Simulation summary

crystal; lab value; theory; remark; result
L21 Cu₂NiSn; -; revPBE; -; magnetic moment 0.00 μ_B/atom
β-GeS₂; volume 25.78 Å³/atom (diffraction); RPBE; it relaxed far from the starting structure; average volume per atom 37.0 Å3/atom